First-principles data

HSE06 gives IrCoGe2 [P21] (remark: doubtful: the gap is so narrow that the bands may be crossed or inverted) a calculated band gap Eg of 0.11 eV. HSE06@PBE predicts that rock-salt GaN [Fm-3m] has a calculated band gap Eg of 1.40 eV. In the lab, GaN (2H, P63mc) shows a band gap of 3.4 eV. PBEsol predicts that K3Sb2Cl9 [P321] (biaxially strained by +3% in the (0001) plane, cell otherwise fixed) has a calculated band gap Eg of 2.45 eV. optB86b-vdW predicts that AlCu [Pm-3m] (at 6 GPa) has a calculated band gap Eg of 0.00 eV. Experimentally, AlCu (body-centered orthorhombic) at ambient pressure has a band gap of 0 eV (metallic, no gap). PBE gives a two-dimensional structure of WSTe a calculated band gap Eg of 1.23 eV. PBE0@PBE gives PbCd2SSe2 [P-3m1] (+1.2% equibiaxial strain in (0001)) a calculated band gap Eg of 1.39 eV. TPSS predicts that RuPt [R-3m] (+1% equibiaxial strain in (0001)) has a calculated band gap Eg of 0.00 eV. HSE06@PBE predicts that InGa3Al2N6 [P3m1] (+1% equibiaxial strain in (11-20)) has a calculated band gap Eg of 2.06 eV. PBE predicts that lithium iron nitride [Ibam] (at 12 gigapascals) has a calculated band gap Eg of 0.00 eV. GW (G0W0@PBEsol) predicts that AlGa3P4 [P-43m] (-1.2% equibiaxial strain in (001)) has a calculated band gap Eg of 1.92 eV. PBE gives PbAl2HfO6 [P4/mmm] a calculated band gap Eg of 2.24 eV. PBE+U predicts that MgZnO2 [P-6m2] has a calculated band gap Eg of 1.80 eV. Experiment gives Mg0.5Zn0.5O (alloy) a band gap of 4.5 eV (film). revPBE gives Ti3Nb3Al2C4 [P3m1] a calculated band gap Eg of 0.00 eV. PBEsol gives V2S3Se [P3m1] (lattice fixed to that of Hf2S3Se) a calculated band gap Eg of 0.00 eV. HSE06 predicts that SnGeCO [P3m1] has a calculated band gap Eg of 0.00 eV. HSE06@PBE predicts that Sr2HfSnO6 [P4/mmm] (at 3 gigapascals) has a calculated band gap Eg of 4.26 eV. LDA gives yttrium chloride [C2/m] a calculated band gap Eg of 4.23 eV. PBE gives GaAl2P3 [Cm] (+4.5% uniaxial strain along [001], other dimensions held) a calculated band gap Eg of 1.48 eV. PW91 gives MgPbF6 [P4/mmm] (at 1.5 GPa) a calculated band gap Eg of 0.00 eV. PBE predicts that AgCu2AuSn2 [I4mm] has a calculated band gap Eg of 0.00 eV. rev-vdW-DF2 gives Sn2AsBr [Pmn21] (+2% equibiaxial strain in (010)) (remark: doubtful) a calculated band gap Eg of 0.47 eV. HSE06 predicts that LiScO2 [P63/mmc] has a calculated band gap Eg of 5.45 eV. PBE gives scandium arsenide [F-43m] a calculated band gap Eg of 1.54 eV. Experimentally, ScAs (Fm-3m) has a band gap of 0 eV (metallic, no gap). PW91 gives lead(II) chloride [Fm-3m] (uniaxial strain ∥ [110]: -3%) a calculated band gap Eg of 3.33 eV. Measurements on PbCl2 (Pnma) find a band gap of 4.86 eV (probably a direct gap, at an unstated temperature, from optical spectra, on microcrystals embedded in NaCl).